InGaNAs [R3m] | DFT (PBE) | min. optical phonon freq. at Γ (imag. as negative) 71.83 cm-1
BaSrZr2O6 [Amm2], +1.5% uniaxial strain along [010] | DFT-LDA | electron effective mass 0.50 m_e
barium titanium nickel antimonide (BaTiNi2Sb2) [R3m], uniaxial strain ∥ [0001]: -2% | DFT (PBEsol) | average Poisson strain 0.524 %
ordered In0.4Al0.6N [R3m] | DFT-LDA | electron effective mass 0.18 m_e
Ge7Si [R3] | r2SCAN meta-GGA | theoretical bandgap 0.00 eV
ordered AlTa0.5Nb0.5O4 [Cm], under biaxial strain of -2% in the (010) plane | DFT (PBE) | cell volume per atom 11.7 A^3/atom
Mn6InSb [P-6m2], spins ferromagnetic | DFT (PBE) | magnetic moment per atom 1.35 Bohr magnetons per atom
ordered LiTa0.5Nb0.5O3 [P4/m] | DFT (PBE) | lattice parameter along the a axis 5.420 Å | c lattice constant 3.940 Å | ρ 5.506 g cm⁻³ | avg. NN distance rNN 2.064 Å | minimum distance from Li to its nearest neighbors 2.398 Å | d_max from Li to its first coordination shell 2.398 Å
VB (vanadium monoboride) [Fm-3m], uniaxial strain ∥ [110]: -2.25% | r2SCAN meta-GGA (remark: doubtful: it includes the strain energy of another functional's geometry) | strain energy 11.14 meV per atom
NaFeAs (sodium iron arsenide) [P4/nmm], under biaxial strain of +1.2% in the (001) plane | optB88-vdW | cell volume per atom 17.6 A^3/atom
Mg2SnSe6Te, freestanding sheet | r2SCAN+D3(BJ) (remark: doubtful: it includes the strain energy of another functional's geometry) | E_form -0.47 eV/atom
Sr2MgMoO6 (strontium magnesium molybdate) [I4/m] | PET-OMat-S (machine-learned potential) | cell volume per atom 12.7 A^3/atom [experimental value: Sr2MgMoO6 (P-1): volume = 12.29 Å³/atom (diffraction)]
Ga3Al3NAs5 [Pmm2], under biaxial strain of -1.6% in the (001) plane | HSE06@PBE | theoretical smallest direct gap 1.108 eV
In2MnSnTe4 [I-42m], +1.6% biaxial strain in the (001) plane, other dimensions held | DFT (PBEsol) | magnetic moment per atom 0.00 Bohr magnetons per atom
MoSSe [P-6m2], under biaxial strain of -0.8% in the (0001) plane | HSE06 hybrid DFT | theoretical smallest direct gap 1.365 eV
α-sodium disulfide, -3% axial strain along [1-100] at fixed cross-section | DFT (PBE) | theoretical bandgap 0.73 eV
ordered In0.125Ga0.5Al0.375Sb [R3m], under biaxial strain of +2.4% in the (10-10) plane, other dimensions fixed | PBE+D4 (remark: doubtful: the gap is so narrow that the bands may be crossed or inverted) | theoretical bandgap 0.02 eV
Ba2SrZrTi2O9 [Cmmm] | vdW-DF | cell volume per atom 13.9 A^3/atom
2H-gallium antimonide | r2SCAN meta-GGA | theoretical smallest direct gap 0.462 eV [experimental value: GaSb (P63mc): band gap = 0.84 eV (nanostructure, monochromated valence EELS onset)]
CsBa2PI2 [P-6m2], applied [0001]–[11-20] shear of +3.38% | r2SCAN meta-GGA | theoretical bandgap 1.37 eV
Na2Si2O5 (sodium disilicate) [P4/mmm], under biaxial strain of -0.5% in the (100) plane | DFT-LDA | cell volume per atom 9.4 A^3/atom [experimental value: unstrained Na2Si2O5 (P21/c): volume = 13.09 Å³/atom (diffraction)]
TiCoIrAl [Pmmm], +2% biaxial strain in the (010) plane | DFT (PBE) | d_max from Al to its first coordination shell 2.871 Å | perpendicular strain ε⊥ along the (010) normal -1.878 %
hafnium zirconium titanium nitride (HfZrTiN3) [Imm2] | r2SCAN meta-GGA | cell volume per atom 11.1 A^3/atom
tin magnesium telluride (SnMgTe2) [P-6m2], P = 1 GPa | DFT-LDA | cell volume per atom 36.3 A^3/atom
KAgB2H8 [P3m1] | DFT (PBEsol) | cell volume per atom 12.7 A^3/atom
A-type lutetia [P-3m1] | PET-OMat-S (machine-learned potential) | elastic constant C44 84.66 GPa | Poisson's ratio (Voigt–Reuss–Hill average) 0.367 | polycrystalline longitudinal elastic wave velocity vl 4.582 km/s | transverse sound velocity vt of the polycrystalline aggregate 2.101 km/s | elastic Debye temperature θD 302.4 K [experimental value: Lu2O3 (Ia-3): Poisson's ratio = 0.287 (293 K); Lu2O3 (Mn2O3 type, Ia-3): longitudinal speed of sound = 5.073 km/s (polycrystal, 293 K, 96% dense, resonance), transverse speed of sound = 2.772 km/s (polycrystal, 293 K, 96% dense, resonance), Debye temperature = 376.1 K (polycrystal, 293 K, from elastic constants, 96% dense)]
Mo2Ru [Fm-3m], at 3 GPa | DFT-LDA | density of states N(E) averaged over approximately EF ± 0.2 eV 1.062 states/eV per atom | avg. Fermi velocity vF 4.513 10⁵ m/s
Tl2TeI6 [Fm-3m] | DFT-LDA | cell volume per atom 37.7 A^3/atom [experimental value: Tl2TeI6 (P21/c): volume = 40.12 Å³/atom (diffraction)]
Mn3FeP4 [Pm], +1.5% biaxial strain in the (010) plane | DFT (PBE) | d_max from Fe to its first coordination shell 2.378 Å | perpendicular strain ε⊥ along the (010) normal -2.288 %
ScB7P8 [Pmm2] | TPSS | density of states N(E) averaged over approximately EF ± 0.4 eV 0.140 states/eV per atom
PtNiCu2 [R3m], +1% biaxial strain in the (10-10) plane | MACE-MPA-0 (machine-learned potential) | cell volume per atom 13.1 A^3/atom
ordered Ge0.25Si0.75 [P-4m2], under biaxial strain of -1% in the (100) plane | DFT (PBEsol) (remark: without LO-TO splitting) | highest Γ-point phonon frequency 499 cm-1 [experimental value: Ge0.25Si0.75 (diamond-type random alloy, Fd-3m): highest zone-centre phonon = 502 cm⁻¹ (film, 300 K, Raman scattering)]